Calculated properties

antiperovskite BiNSr3 by DD-r2SCANH with spin-orbit coupling → excess of the least direct gap over the band gap by DD-r2SCANH 0.00 eV
LaAl3SiC4 [I4/m] by hybrid DFT (HSE06) → calculated band gap 0.9 eV
AcCu3 [Immm] by r2SCAN+rVV10 → energy of formation 0.0 eV/atom
orthorhombic Ba2O5Sc2 [Cmmm, no. 65], (201) surface plane by DFT (r2SCAN) → surface energy 0.9 J/m2
orthorhombic AcCsO4Si [Pnma, no. 62] by DFT (r2SCAN) → energy of formation -3.1 eV/atom
monoclinic InN3Zr2 [P21/m, no. 11] by DFT (r2SCAN) → energy of formation -1.3 eV/atom
rhombohedral N2O3RbTi4 [R-3m, no. 166] by r2SCAN+rVV10 → bulk modulus 197 GPa
orthorhombic GeNaSe5Sr5 [Amm2, no. 38] by DFT (r2SCAN) → density 4.24 g/cm³, energy above competing phases 52 meV/atom, cohesive energy 4.18 eV/atom
monoclinic Co3Ni2Pt4 [C2/m, no. 12] by DFT (r2SCAN) → density 15.15 g/cm³, cohesive energy 5.20 eV/atom, states at Fermi level 0.846 per eV per atom
Cu3ZnAlSnO6 [C2] by DFT (r2SCAN) → density 5.99 g/cm³, energy above competing phases 44 meV/atom, cohesive energy 4.67 eV/atom
tetragonal H2Li2Pd [I4/mmm, no. 139] by DFT (r2SCAN) → net moment 0.0 μB/atom
orthorhombic Al2Cu2HgTe5 [C2221, no. 20] by hybrid DFT (HSE06) → calculated band gap 1.6 eV
Gd15MoO24 [R-3] by hybrid DFT (HSE06) → largest atomic moment 6.87 μB, magnetisation 0.00 T, lead of parallel spins over the best other order -5 meV per magnetic atom
orthorhombic B4Mn3Zn [Pmmm, no. 47] by DFT (PBEsol) → energy of formation -0.3 eV/atom
rhombohedral CoGeTe [R3, no. 146] by DFT (r2SCAN) (remark: the magnetic order is undecided) → largest atomic moment 1.17 μB, magnetisation 0.00 T, size of the spin polarisation at Fermi level 0.00 %
tetragonal gallium sesquitelluride [P42/mnm, no. 136] by r2SCAN with spin-orbit coupling → share of Rashba's pattern in the conduction edge's spins in r2SCAN 0.00 %, valley splitting of the valence edge in r2SCAN 0.000 meV
triclinic BaF7Sb [P-1, no. 2] by hybrid DFT (HSE06) → calculated least direct gap 5.67 eV
orthorhombic CsIrLaSi4 [Cmcm, no. 63] by DFT (r2SCAN) → net moment 0.0 μB/atom
Hf3Ge2As4 [Pnma] by r2SCAN+rVV10 → shear modulus 85 GPa, Young's modulus 207 GPa
trigonal NiPt3 [P-3m1, no. 164] by DFT (r2SCAN) → energy of formation -0.1 eV/atom
tetragonal HfPt6Sn [P4/mmm, no. 123] by DFT (r2SCAN) → shear modulus 82 GPa, Young's modulus 220 GPa
triclinic Ir6PtS6Sb6Te4 [P1, no. 1] by r2SCAN+rVV10 → energy of formation -0.5 eV/atom
triclinic As6O25Si5 [P-1, no. 2] by DFT (r2SCAN) → net moment 0.0 μB/atom
triclinic Al3In4MgN12SbSnZn2 [P1, no. 1] by r2SCAN+rVV10 → calculated least direct gap 1.21 eV
orthorhombic dipotassium hydrogen cyanurate [Cmcm, no. 63] by DFT (r2SCAN) → bulk modulus 34 GPa
orthorhombic Au3Cs2 [Cmce, no. 64] by r2SCAN+rVV10 → energy of formation -0.3 eV/atom
monoclinic Al5La5NO23Sc4SiY [C2, no. 5] by hybrid DFT (HSE06) → net moment 0.0 μB/atom
tetragonal BeGa2O8Si2 [I41/acd, no. 142] by hybrid DFT (HSE06) → calculated least direct gap 6.45 eV
tetragonal ErMo4Na5O16 [I41/a, no. 88] by DFT (r2SCAN) (remark: 4f levels left out) → calculated least direct gap 4.24 eV
orthorhombic Ba3Ge13La4 [Cmcm, no. 63] by DFT (r2SCAN) → volume 26 Å³/atom
triclinic F5KSb [P1, no. 1] by derived from HSE06, and from the study of self-trapping (r2SCAN+rVV10, with the carrier's self-interaction removed), with any spin-orbit correction → calculated band gap, with any spin-orbit shift, less the depth of the self-trapped hole's level 1.88 eV
Ag2MoO4 [Pnma] by hybrid DFT (HSE06) → calculated band gap 3.1 eV; vs observed: Ag2MoO4 (Fd-3m): optical gap = 3.38 eV (the highest of five samples, the lowest being 3.30 eV, at an unstated temperature, by diffuse reflectance, on a powder)